First-principles data

| Formula | Space group | System | Theory | Result | measured |
|---|---|---|---|---|---|
| Ba3Ge(PF6)8 | C2 | - | HSE06+D3 | V/N 14.8 Å^3/atom | - |
| AgGa$_{8}$Li$_{7}$Te$_{16}$ | P-4 | (100) face | r²SCAN | surface energy 0.33 J/m² | - |
| B$_{2}$O$_{5}$Th | P321 | - | PBE0 | V/N 9.0 Å^3/atom | B2O5Th (C2/c): volume 12.59 Å³/atom (diffraction) |
| RuSeTe | P2$_{1}$3 | - | r²SCAN | enthalpy of formation -0.45 eV/atom | - |
| FeGeTa | F-43m | - | r²SCAN | enthalpy of formation -0.13 eV/atom | - |
| AlAs$_{4}$K$_{6}$LiMg$_{4}$Sb$_{2}$ | C222 | - | r2SCAN+rVV10 | enthalpy of formation -0.78 eV/atom | - |
| As$_{2}$Ca$_{5}$Se$_{6}$Sr$_{2}$Zn$_{2}$ | P-3m1 | - | G0W0 from r2SCAN (with r2SCAN's spin-orbit coupling added) | theoretical direct bandgap E$_{g}$,dir (G0W0 with SOC) 1.71 eV; theoretical difference between the direct and fundamental band gaps (G0W0+SOC) 0.00 eV | - |
| kesterite Cu$_{2}$GeS$_{4}$Zn | I-4 | - | r²SCAN | total magnetic moment per atom 0.00 Bohr magnetons per atom | - |
| V7(BO3)8 | R-3 | - | r2SCAN+U | bulk modulus B$_{0}$ 155 GPa | - |
| Ge$_{2}$Rh$_{3}$Yb | Imma | - | r²SCAN | total magnetic moment per atom 0.00 Bohr magnetons per atom | - |
| Ba$_{2}$O$_{9}$Sr$_{3}$ | C2/m | - | r²SCAN | theoretical VBM–CBM gap 3.04 eV | - |
| chalcopyrite AlCuS$_{2}$ | - | (110) face | r2SCAN+rVV10 | ionization potential (IP) 5.67 eV | - |
| Cs2InAsTe | Pmna | - | r2SCAN+rVV10 | modulus of elasticity in shear 6 GPa; Young's modulus of elasticity 16 GPa | - |
| TaNi2Pt | Pmn21 | (100) surface, no spin | r²SCAN | surface energy 2.33 J/m² | - |
| Ni2PdPt2 | R-3m | (0001) surface, slab: large | r²SCAN | r²SCAN adsorption energy of F 0.86 eV | - |
| Au$_{5}$Bi$_{2}$Sb$_{4}$ | C2/c | (111) face | r2SCAN+D4 | work function 4.40 eV | - |